At the DFT-LDA level, spinel ZnNi2O4 shows a density of states N(E) averaged over approximately EF ± 0.4 eV of 0.618 states/eV per atom, a spin polarization P close to the Fermi level of 59.43 % and a largest on-site spin moment of 0.655 Bohr magnetons.

At the GGA-PBEsol level, a thin film exposing the (110) face of HfZrZn (about 9 Å thick, with Ag for the outermost Zn) shows a density of states N(E) averaged over approximately EF ± 0.2 eV of 1.076 states/eV per atom.

At the HSEsol level, the (110) surface of ZnSnSb2 [I-42d] (4.4 Å film) shows a calculated smallest direct gap of 1.327 eV. In experiments on bulk ZnSnSb2 (chalcopyrite, I-42d), the band gap is 0.4 eV.

At the GGA-PBEsol level, the (11-20) surface of Zn2SeTe [P3m1] (10.3 Å film) shows a surface formation energy of 0.3 J/m^2.

According to GGA-PBEsol, the (010) surface of HfPdSi [Pnma] (3.8 Å film) has a mean nearest-neighbour (NN) spacing of 2.547 Å, a z_max − z_min of the slab's atomic positions of 2.517 Å and a shortest interatomic distance d_min of 2.483 Å.

At the SevenNet-0 (machine-learned potential) level, the (100) surface of Ag2S [Cmcm] (9.2 Å film) shows a surface formation energy of 0.1 J/m^2.

At the r2SCAN meta-GGA level, a thin film exposing the (001) face of sodium chloride (about 14 Å thick, with Ag for the outermost Na) shows an ionization potential (IP) of 6.0 eV.

At the rVV10 level, a (0001) slab of CrSi2-type tantalum digermanide (11.2 Å film) (remark: doubtful: the cell's symmetry or starting geometry may have kept it from a lower structure) shows a density of states N(E) averaged over approximately EF ± 0.2 eV of 0.711 states/eV per atom.

At the GGA-PBEsol level, the V_Ga⁰ defect (site 2 of 6) in monoclinic Ga6NP2As3 [No. 8] (36-atom cell, from the pure elements) (remark: doubtful: it includes the strain energy of another functional's geometry) shows a defect formation enthalpy ΔHf of 3.8 eV.

According to WC, monoclinic In5GaPSb2As3 [No. 8] has an enthalpy of mixing ΔH_mix from the Cm end members In5GaPSb5 and In5GaPAs5 of 9.608 meV/atom.

At the PBEsol+D3(BJ) level, monoclinic Al2B2As3Sb [No. 8] (remark: doubtful: it includes the strain energy of another functional's geometry) shows an E_f of 0.1 eV/atom.

According to GGA-PBEsol, orthorhombic LaCd4 [No. 69] has an a-axis lattice constant of 6.267 Å, a b of 6.277 Å, a lattice constant c of 12.53 Å, a ρ_calc of 7.929 g/cm^3, a mean nearest-neighbour (NN) spacing of 2.906 Å and an average nearest-neighbor distance around Cd (CN = 5) of 2.857 Å.

At the GGA-PBEsol level, orthorhombic SnSi2C3 [No. 36] shows a static dielectric constant of 12.

At the GGA-PBE level, the V_Sb⁰ defect in orthorhombic Mg6GaSb [No. 25] (32-atom cell, from the pure elements) (remark: doubtful: it includes the strain energy of another functional's geometry) shows a defect formation enthalpy ΔHf of 1.2 eV.

According to GGA-PBE, a nanosheet of monoclinic NbCoTe2 [No. 14] (2 layers) has a density of states N(E) averaged over approximately EF ± 0.2 eV of 0.794 states/eV per atom.

According to PET-OMat-S (machine-learned potential), tetragonal B8As4BiSb3 [No. 119] has an average volume per atom of 16 Å³/atom.

At the GGA-PBE level, a (11-20) slab of trigonal WMoN2 [No. 156] (4.4 Å film) shows a surface formation energy of 1.3 J/m^2.

According to MACE-MPA-0 (machine-learned potential), a (001) slab of cubic magnesium oxide [No. 225] (16.8 Å film) has a surface formation energy of 0.7 J/m^2. Experimentally, it has a surface energy of 1.2 J/m² (rock-salt, (001) face).

According to GGA-PBEsol, Ge substituting for Al in BAlN2 [P-4m2] (under -1% of biaxial strain in the (001) plane (on the ordered crystal's own axes), 1 in 8) has a calculated largest Eg near the Fermi energy of 3.036 eV and a calculated HOMO-LUMO gap of 0.000 eV.

According to SevenNet-0 (machine-learned potential), monoclinic Sb2SSeTe [No. 11] has an average volume per atom of 31 Å³/atom.

According to DFT-LDA, orthorhombic Pb3ZrTi2O9 [No. 25] has an a-axis lattice constant of 3.938 Å, a b of 11.72 Å and a lattice constant c of 4.188 Å.

At the DFT-LDA level, trigonal Sc5AlN6 [No. 157] shows a directional harmonic mean hole mass ⟨1/mh*⟩⁻¹ of 0.363 m0.

At the GGA-PBE level, a (11-20) slab of rhombohedral nickel monoaluminide [No. 166] (4.1 Å film) shows a work function of 4.3 eV. In experiments on NiAl (CsCl structure (B2), Pm-3m), the work function is 4.81 eV ((110) face, photoemission low-energy cutoff).

At the r2SCAN meta-GGA level, a (110) slab of tetragonal SrCaPBr [No. 123] (6.1 Å film) shows an ionization potential (IP) of 3.6 eV.

According to r2SCAN meta-GGA, a (100) slab of orthorhombic Ag2NiSn [No. 31] (9.1 Å film) (remark: doubtful) has a density of states N(E) averaged over approximately EF ± 0.2 eV of 0.543 states/eV per atom.

According to MS2, trigonal Ti3Ta3Al2C4 [No. 156] has a density of states N(E) averaged over approximately EF ± 0.4 eV of 0.357 states/eV per atom.

At the GGA-PBEsol level, rhombohedral GaAlO3 [No. 167] shows a Voigt–Reuss–Hill shear modulus of 103.3 GPa, an aggregate Young's modulus Y (VRH) of 264.2 GPa, a second-order elastic constant C11 of 406.5 GPa, a second-order elastic constant C12 of 193.1 GPa, a second-order elastic constant C13 of 91.20 GPa and a second-order elastic constant C33 of 285.8 GPa.

At the GGA-PBEsol level, the V_N⁰ defect (next to 1 Ge and 3 Sn) in cubic GeSn5N8 [No. 216] (28-atom cell, from the pure elements) shows a defect formation enthalpy ΔHf of 1.4 eV.

According to GGA-PBEsol, B2 CoFe has a total magnetic moment per atom of 2.2 μB per atom. Experimentally, it has a saturation moment per atom of 2.35 μB (CsCl type (B2), atomically ordered).

According to MACE-MPA-0 (machine-learned potential), orthorhombic Cu2SeSO8 [No. 38] has a highest zone-center phonon frequency of the computed cell of 982.4 cm⁻¹.

According to GGA-PBEsol, a (11-20) slab of rhombohedral In5Sb4Bi [No. 160] (4.6 Å film) has an electron affinity (EA) of 3.8 eV.

At the SCAN level, a thin film exposing the (010) face of WMoSi4 (about 8 Å thick ({001} on the underlying tetragonal axes)) shows a work function of 4.6 eV.